{"compound": "(11-20)-oriented ordered PbS₀.₅Se₀.₅ surface", "space_group": "R-3m, #166", "system": "8.5 Å slab", "method": "PBE", "ionization potential (IP) [eV]": 4.45}
{"compound": "HfZr", "space_group": "P-6m2", "system": "(11-20) surface, 6.4 Å film", "method": "PBE", "surface energy γ [J/m²]": 1.76}
{"compound": "Cs₂Hg₂Sb₂SeS₅", "space_group": "Cm, #8", "method": "LDA", "direction-averaged hole mass m_h (harmonic mean) [m_0]": 0.607}
{"compound": "LaEuV₂O₈", "space_group": "I-4m2, #119", "method": "PET-OMat-S (machine-learned potential)", "bulk modulus K [GPa]": 97}
{"compound": "wurtzite ZnO", "space_group": "P63mc", "system": "(10-10) surface, 8.4 Å film", "method": "HSE06@PBE", "electron affinity χ [eV]": 4.66, "observed": "electron affinity = 4.6 eV ((10-10) face)"}
{"compound": "(001)-oriented Ti₃Nb₂N₅ surface", "space_group": "Immm, #71", "system": "15.2 Å slab", "method": "LDA (VWN)", "D(E) averaged from about 0.2 eV below to about 0.2 eV above E_F [states/eV per atom]": 0.487}
{"compound": "Zn₆P₃ICl₂", "system": "nanosheet", "method": "PBEsol", "ΔH_f [eV atom⁻¹]": -0.38}
{"compound": "C11b WSi₂", "system": "Ga(Si), 10% Ga doping, -0.5% biaxial strain in the (001) plane", "method": "PBEsol", "unit-cell parameter a [angstrom]": 3.188, "c-axis length [angstrom]": 7.913, "average distance from the dopant site to its 10 nearest neighbors [angstrom]": 2.637, "volumetric strain based on volume per atom [%]": 0.991}